First-principles data

wurtzite AlN (space group P63mc), +2.25% shear strain between [0001] and [1-100] by HSE06 => calculated smallest direct gap 5.620 eV, energy relative to the unstrained cell 2.015 meV/atom, shear stress 2.769 GPa; vs lab value: unstrained AlN (adamantine, P63mc): band gap = 6.2 eV (300 K)
GeSi2 (space group I41/amd), +2.4% biaxial strain in the (001) plane, other dimensions held by HSEsol => calculated smallest direct gap 0.796 eV
Li3As (space group Fm-3m) by PBEsol => calculated smallest direct gap 2.491 eV
BeNaAs (space group P6₃/mmc) by WC => calculated smallest direct gap 1.419 eV
AuAgY₂Ba₂Se₂Te₄ (space group Amm2) by DD-r2SCANH => calculated smallest direct gap 1.987 eV
ZnBeS₂ (space group P4̄m2) by PBE0 => calculated smallest direct gap 4.930 eV
Ga3AlP2As2 (space group Fmm2) by WC => calculated smallest direct gap 1.282 eV
InSe (space group C2/m) by r2SCAN+D3(BJ) (remark: doubtful: it relaxed to a cell whose proportions differ from the given one's by over 8%) => calculated smallest direct gap 1.623 eV; vs lab value: InSe (rhombohedral, R3m): smallest direct gap = 1.35 eV
Li₃Na₃TePo₂ (space group Imm2) by mTASK => calculated smallest direct gap 4.716 eV
Al₂GaN₃ (space group P3̄m1), strained +2.4% in shear between [0001] and [11̄00] by HSE06 => calculated smallest direct gap 5.391 eV; vs lab value: Al2GaN3 (alloy, P63mc): band gap = 4.87 eV (film, optical transmittance and reflectance)
SnSi3 (space group Pmmn), -3% uniaxial strain along [010] by HSE06 => calculated smallest direct gap 0.949 eV
beta-cristobalite-type GeO₂ (space group I4̄2d) by WC => calculated smallest direct gap 4.012 eV; vs lab value: GeO2 (rutile, P42/mnm): optical gap = 5.35 eV (direct-allowed transition)
ZrSnCl₆ (space group R3̄), fixed SnZrBr₆ cell by TASK => calculated smallest direct gap 3.558 eV
Ga2AlBN4 (space group P-42m), -0.75% biaxial strain in the (001) plane by DD-r2SCANH => calculated smallest direct gap 4.796 eV
AlRbTe₂ (space group I4/mcm) by HSE06 => calculated smallest direct gap 2.732 eV
ZnN₂F₂ (space group C2/m), at p = 2 GPa by r2SCANh => calculated smallest direct gap 6.809 eV
In₃AsS₃ (space group Cm), +4.5% uniaxial deformation along [001] by HSE06 => calculated smallest direct gap 0.981 eV, energy relative to the unstrained cell 8.686 meV/atom, uniaxial stress, positive in tension 2.187 GPa
BaAl2SiSe6 (space group P1), +1.2% biaxial strain in the (010) plane by HSE06 => calculated smallest direct gap 3.504 eV, energy relative to the unstrained cell 1.246 meV/atom, mean in-plane stress, positive in tension 0.598 GPa
CdSiN₂ (space group I4̄2d) by PBE0 => calculated smallest direct gap 4.324 eV
Hf₂CN₄ (space group P3̄m1) by SCAN+rVV10 => calculated smallest direct gap 3.041 eV
SnLiCsF₆ (space group P312) by r2SCAN => calculated smallest direct gap 6.569 eV
ScAgSe₂ (space group R3̄m) by HSE06 => calculated smallest direct gap 2.579 eV
ordered Ge₀.₅Si₀.₅C (space group P4̄m2), biaxial ε∥ = +1%, (001) plane by HSE06 => calculated smallest direct gap 2.612 eV
AuCsS (space group Cmcm) by PBEsol+D3(BJ) => calculated smallest direct gap 1.905 eV